Calculated properties

1. F$_{6}$FeGaRb (space group Imma, #74): PBE+U computed lowest unoccupied minus highest occupied band energy on the Brillouin-zone sampling grid (can exceed the band gap, 0 if smaller than 0.1 eV) 2.83 eV
2. ordered Cd$_{0.125}$Hg$_{0.25}$Zn$_{0.625}$S (space group Pm, #6): DFT (PBE) electron band mass 0.15 m₀
3. ClGaMnSe$_{2}$ (space group P2/m, #10): MACE-MPA-0 (machine-learned potential) (remark: not the ground state) wavenumber of the lowest-lying optical phonon at the Brillouin zone centre (negative if imaginary) -65.18 cm-1
4. Ag$_{2}$CuNi$_{3}$Sn$_{2}$ (space group Pmm2, #25), ε$_{biax}$ = +3% in the (001) plane: DFT-LDA density of states within about 0.2 eV of the Fermi energy 0.465 states/eV per atom, strain energy 3.104 meV per atom, ⟨σ$_{∥}$⟩ (tension positive) 1.268 GPa
5. CoCu$_{3}$Ni$_{2}$ (space group Cm, #8): DFT (PBEsol) heat of formation 0.16 eV atom⁻¹
6. HfN$_{8}$Si$_{5}$ (space group I-4, #82): DFT (PBE) (remark: doubtful) hole effective mass (harmonic mean over directions) 2.101 m₀
7. Lu2CrMn3 (space group Cmcm): DFT (PBE) unit cell dimension a 5.308 Å, unit-cell edge length b 9.011 Å, unit-cell edge length c 8.102 Å
8. ordered Ba$_{0.5}$Sr$_{0.5}$TiO$_{3}$ (space group Amm2, #38), ε$_{biax}$ = +1.5% in the (001) plane: DFT (PBE) distance from Ba to its farthest first-shell neighbor 2.916 Å, ε$_{zz}$ (z normal to the (001) plane) -2.318 %
9. molybdenum mononitride (space group P6$_{3}$/mmc, #194): DFT (PBE) density of states within about 0.2 eV of the Fermi energy 0.397 states/eV per atom
10. ZrW3Si4 (space group Pmm2): DFT (PBE) density of states within about 0.2 eV of the Fermi energy 0.425 states/eV per atom
11. barium indate (space group Pmm2, #25): HSE06@PBE computed bandgap energy 1.91 eV [measured: Ba2In2O5 (Ima2): optical gap = 2.94 eV (at an unstated temperature, by diffuse reflectance spectroscopy, on a polycrystal)]
12. alpha-tungsten monoboride (space group I4$_{1}$/amd, #141), under uniaxial strain of -1% in the [110] direction: DFT (r2SCAN) unit cell dimension a 3.118 Å, unit-cell edge length c 16.96 Å, crystal density 15.68 g cm⁻³, mean nearest-neighbor separation 2.091 Å, smallest first-neighbour distance of boron 1.882 Å, distance from B to its farthest first-shell neighbor 1.882 Å [measured: unstrained WB (Bg, I41/amd): a = 3.13, c = 16.96 Å; unstrained WB (δ, tetragonal, I41/amd): density = 16 g/cm³]
13. AlW$_{3}$ (space group Pm-3n, #223): PET-OMAD-S (machine-learned potential) heat of formation -0.03 eV atom⁻¹
14. BGa$_{2}$N$_{4}$Sc (space group Pm, #6), constrained to the Ga$_{2}$AlBN$_{4}$ lattice: DFT (r2SCAN) electron band mass 0.34 m₀
15. ordered Zr$_{0.5}$Ti$_{0.5}$N (space group P4/mmm, #123), under 1.5 GPa: DFT (r2SCAN) (remark: without LO-TO splitting) highest-frequency Γ mode without LO–TO splitting 571 cm-1
16. ordered Sn$_{0.5}$Ge$_{0.5}$ (space group C2/m, #12): DFT (PBE) (remark: doubtful) Fermi velocity averaged over the Fermi surface 8.417 10⁵ m/s
17. scheelite-type IKO$_{4}$, constrained to the KO$_{4}$Br lattice: PW91 electron band mass 0.69 m₀
18. cadmium zirconate (space group R3c, #161): HSE06@PBE computed bandgap energy 4.16 eV
19. O$_{8}$SiWY$_{2}$ (space group I-4, #82): DFT (PBEsol) (remark: doubtful) hole effective mass (harmonic mean over directions) 3.528 m₀
20. BiPbSbSi (space group R3m, #160): DFT-LDA (remark: without LO-TO splitting) highest-frequency Γ mode without LO–TO splitting 379 cm-1
21. cesium hexafluorogermanate (space group Fm-3m, #225): PBE+D3 B$_{0}$ 16 GPa
22. ordered Sn$_{0.5}$Ge$_{0.25}$Si$_{0.25}$O$_{2}$ (space group Cmm2, #35): DFT (PBE) hole effective mass (harmonic mean over directions) 1.568 m₀, G$_{Hill}$ 110.0 GPa, VRH Young's modulus 277.6 GPa
23. cubic AlBiO$_{3}$, under 5 GPa: HSE06+D3(BJ) computed E$_{g}$ (direct) 2.963 eV
24. GeO$_{7}$SiY$_{2}$ (space group Cm, #8): DFT (PBE) (remark: doubtful) hole effective mass (harmonic mean over directions) 3.106 m₀